First-principles data

In₄TeSe₂S [Fmm2, no. 42], (001)-plane biaxial strain: -3% by HSE06 → calculated band gap Eg 0.20 eV
HfSiZr₂O₈ [I4̄2m, no. 121] by MACE-MPA-0 (machine-learned potential) → incompressibility 215 GPa
InSbAlAs₃ [Imm2, no. 44] by r2SCAN → formation energy from the elements -0.11 eV atom⁻¹
chromium(III) nitride (CrN) [P6̄m2, no. 187] by PBE → N(E) within ~0.2 eV of EF 0.712 states/eV per atom, Fermi-surface average of vF 3.286 10⁵ m/s
In₂GaAlSe₆ [Cm, no. 8] by MACE-MPA-0 (machine-learned potential) (remark: without LO-TO splitting) → ω_max(Γ) 407 cm^-1
SnPb2SiO8 [Cmm2] by PBEsol → cell volume per atom 11.9 Å³ per atom
KLi₆BiO₆ [R3̄m, no. 166], +1.5% [11̄00] uniaxial strain by PBEsol → effective mass of electrons 0.49 m0
V₆Al₁₆Pb₇ [Fm3̄m, no. 225] by PBE → cell parameter a 13.68 Å
In₄PAs₃ [P4̄3m, no. 215], +0.8% [111] uniaxial strain by PBEsol → cell volume per atom 27.6 Å³ per atom
B1 zirconium(III) nitride by AM05 → N(E) within ~0.2 eV of EF 0.327 states/eV per atom, Fermi-surface average of vF 10.34 10⁵ m/s, G_VRH 159.4 GPa, Young's modulus E in the Hill approximation 399.1 GPa, C11 585.8 GPa, C12 108.8 GPa; vs experiment: shear modulus = 160 GPa, Young's modulus = 510 GPa (fcc), C11 = 471 GPa (295 K, neutron scattering), C12 = 88 GPa (295 K, neutron scattering)
MnSnBi [Fmmm, no. 69], (010)-plane biaxial strain: -0.75% by LDA → net magnetic moment μ 0.98 Bohr magnetons per atom
ilmenite zinc tin trioxide, (0001) plane strained biaxially by +1.5%, remaining dimensions unchanged by rigid-ion Morse (force field) → lowest optical phonon frequency at Γ (imaginary shown as negative) 111.7 cm^-1
Zn₂SeTe [P3m1, no. 156] by PBE → effective mass of electrons 0.08 m0
L10 PdZn [P4/mmm], +2% uniaxial strain along [100], other dimensions held by PW91 (remark: without LO-TO splitting) → ω_max(Γ) 180 cm^-1
K₂TaNbO₆ [P4/mmm, no. 123], [110]–[001] shear strain: +3% by PBEsol → total energy per atom referenced to zero strain 3.438 meV atom⁻¹, τ_shear 2.903 GPa
TaWSe₂S₂, two-dimensional crystal by PBEsol → formation energy from the elements -0.83 eV atom⁻¹
zinc-blende GaSb [F-43m], -4.5% biaxial strain in the (111) plane by PBE (remark: without LO-TO splitting) → ω_max(Γ) 231 cm^-1; vs experiment: GaSb (F-43m): highest zone-centre phonon = 226 cm⁻¹ (by Raman scattering, on a bulk sample)
iron arsenide sulfide (FeAsS) [P2₁/c, no. 14] by PBE (remark: doubtful) → cell parameter a 5.736 Å, unit cell dimension b 5.667 Å, lattice parameter c 5.757 Å, mass density 6.232 g/cm3, average nearest-neighbor distance 2.253 Å, ∠(a, c) of the conventional cell 112.0 deg; vs experiment: a = 5.761, b = 5.684, c = 5.767 Å (single crystal, 298 K, single-crystal X-ray diffraction, on the paper's own axes), density = 6.1 g/cm³ (arsenopyrite, specific gravity)
KMgScN2 [P-4m2], +1.6% uniaxial strain along [001] by AM05 → calculated band gap Eg 1.59 eV
BaTiTe₃ [P6₃/mmc, no. 194] by SevenNet-0 (machine-learned potential) (remark: without LO-TO splitting) → ω_max(Γ) 130 cm^-1
Na2FeO3 [Cmc21], +0.5% biaxial strain in the (001) plane by PBE0 (remark: doubtful: the step to a band edge, which was taken from another method's bands, may not hold here) → calculated lowest direct band-gap energy E_dir 2.956 eV
Heusler TiRu₂Al [Fm3̄m, no. 225] by r2SCAN+rVV10 → calculated band gap Eg 0.00 eV
Ti₂NbVO₈ [Cm, no. 8] by PBEsol → cell parameter a 12.33 Å, unit cell dimension b 3.779 Å, lattice parameter c 6.563 Å, mass density 4.175 g/cm3, average nearest-neighbor distance 1.862 Å, ∠(a, c) of the conventional cell 107.1 deg
W2Mo2S7Se [P3m1] by PBE+D3(BJ) → cell parameter a 3.165 Å, lattice parameter c 24.36 Å, mass density 6.781 g/cm3, average nearest-neighbor distance 2.414 Å